Simulation summary

vdW-DF-cx gives FrKI2 in R-3m (-3% biaxial strain in the (0001) plane) an energy relative to the unstrained cell of 3.227 meV/atom and a mean in-plane stress, positive in tension of -0.339 GPa.
PET-OMAD-S (machine-learned potential) gives CaCd2Sb2 in P-3m1, no. 164 a volume of 27.8 Å³ per atom. Measurements on it find a volume of 28.44 Å³/atom (diffraction).